At the PBE+D3(BJ) level, HfPtS2Se2 (space group P2/m) shows a density of 7.679 g/cm³, a mean distance to the nearest neighbour of 2.490 Å, a lattice constant a of 5.892 Å, a lattice constant b of 3.666 Å, a lattice constant c of 5.990 Å and a β of the conventional cell of 95.46 °.
According to GGA-PBEsol, In2AlP3 (space group P3m1) has a shear modulus (Hill average) of 35.78 GPa, a Young's modulus (Hill average) of 92.19 GPa, an elastic constant C11 of 127.0 GPa, an elastic constant C12 of 48.63 GPa and an elastic constant C13 of 40.86 GPa.
According to PBE+D4, AgCl2Cu (space group P-4m2) (under an applied pressure of 2 GPa) has a computed band gap of 0.16 eV.
At the HSE06@PBE level, CdTe2Zn (space group P3m1) shows a computed band gap of 1.57 eV.
According to non-SCC DFTB (tight binding), O2Si (space group P212121) (-1.5% (100) biaxial strain) has an energy relative to the unstrained cell of 1.357 meV/atom and a mean in-plane stress, positive in tension of -1.080 GPa.
According to PET-OMat-S (machine-learned potential), a sheet of SbOBr has a mean in-plane Young's modulus of the sheet of 86.92 N/m.
According to r²SCAN, BaSrMn2O6 (space group P-6m2) (-1.2% uniaxial strain along [1-100]) (remark: not the ground state) has a computed band gap of 1.19 eV.
At the AM05 level, Ge5Si2Sn (space group P3m1) (P3m1 atomic arrangement with 10% mixed pairs) shows an energy of formation of 0.06 eV per atom.
At the EAM (force field) level, AlCo2Pt (space group Pmmm) shows a bulk modulus of 169 GPa.
At the GGA-PBEsol level, O2TiZr (space group P-6) shows a density of states within about 0.4 eV of the Fermi level of 0.169 states/eV per atom.
According to GGA-PBEsol, GePt2SiTi2 (space group P-4m2) has a hole mass (harmonic mean over directions) of 0.698 m_e, a shear modulus (Hill average) of 69.18 GPa, a Young's modulus (Hill average) of 183.3 GPa, an elastic constant C11 of 280.5 GPa and an elastic constant C12 of 98.86 GPa.
According to r²SCAN, HgZnSe2 (space group R-3m) (on the lattice of PbZnSe2) has a density of states within about 0.2 eV of the Fermi level of 0.382 states/eV per atom.
At the revPBE+D3 level, O2SnZn (space group P4mm) shows a computed band gap of 1.52 eV.
According to PET-MAD-S 1.6 (machine-learned potential), TaNb3N4 (space group P-6m2) (+0.8% uniaxial strain along [11-20]) has an energy relative to the unstrained cell of 0.772 meV/atom and a uniaxial stress, positive in tension of 3.080 GPa.
At the PET-OMat-S (machine-learned potential) level, B2C2CoSc3 (space group Imm2) (+0.5% (010) biaxial strain) shows a volume of 12.0 Å³ per atom.
According to GGA-PBE, B3Cr3Pr (space group P63/mmc) has a volume of 13.4 Å³ per atom.
At the r²SCAN level, matlockite (ClFPb) (remark: doubtful) shows a hole mass (harmonic mean over directions) of 1.491 m_e.
Measurements on GeS (Pnma) find a volume of 20.48 Å³/atom (diffraction). At the LDA level, orthorhombic GeS (space group Pnma) shows a volume of 19.1 Å³ per atom.
At the PBE+U level, Al4Eu3Ni4 (space group I-43m) shows a volume of 19.4 Å³ per atom.
At the PET-OMAD-S (machine-learned potential) level, Ge3N8Si3 (space group C2) (remark: without LO-TO splitting) shows a top optical phonon of 906 cm⁻¹.
At the GGA-PBEsol level, FeB2 (space group Pnma) (+2% biaxial strain in the (010) plane, other dimensions held) shows an energy relative to the unstrained cell of 13.02 meV/atom and a mean in-plane stress, positive in tension of 14.30 GPa.
At the PET-OMat-S (machine-learned potential) level, Al2NP (space group P3m1) (-1% (0001) biaxial strain) shows an energy relative to the unstrained cell of 1.839 meV/atom and a mean in-plane stress, positive in tension of -1.864 GPa.
According to SevenNet-l3i5 (machine-learned potential), BiNi2Sn (space group P-6m2) has a volume of 18.5 Å³ per atom.
According to PET-OMAD-S (machine-learned potential), Ag6I2STe (space group C2) (-2.25% axial strain along [001] at fixed cross-section) has an energy relative to the unstrained cell of 2.572 meV/atom and a uniaxial stress, positive in tension of -1.507 GPa.
According to LDA, AgMo3 (space group P2/m) (uniaxial [100] strain of +1.5%) has a lattice constant a of 5.366 Å, a lattice constant b of 4.330 Å, a lattice constant c of 5.466 Å, a density of 10.74 g/cm³, a mean distance to the nearest neighbour of 2.604 Å and a shortest distance from Mo to its first shell of neighbours of 2.529 Å.
At the r²SCAN level, Al5In3P8 (space group P3m1) shows a volume of 22.3 Å³ per atom.
According to GGA-PBEsol, Li3RuNi3O8 (space group R-3m) (remark: doubtful: it includes the strain energy of another functional's geometry) has an energy of formation of -1.22 eV per atom.
According to MACE-MPA-0 (machine-learned potential), HfN4Nb2Ti (space group P2/m) (-1.5% (001) biaxial strain) has a volume of 10.7 Å³ per atom.
At the HSE06@PBE level, GeSi2 (space group P-3m1) (-1% biaxial strain in the (0001) plane) shows a computed smallest direct gap of 2.075 eV.
Experimentally, unstrained HfS2 (P-3m1) has a band gap of 2.02 eV (300 K, transmittance and thermoreflectance). At the LDA level, HfS2 (space group P-3m1) (on the lattice of HfSe2) shows a computed band gap of 1.12 eV.
According to GGA-PBEsol, GeO8SiSn2 (space group Pm) (+1.5% (001) biaxial strain) has a longest distance from Si to its first shell of neighbours of 1.928 Å and a strain normal to the (001) plane of -1.750 %.
According to MACE-MPA-0 (machine-learned potential), LiNaNi2O4 (space group P2/m) has a volume of 9.3 Å³ per atom.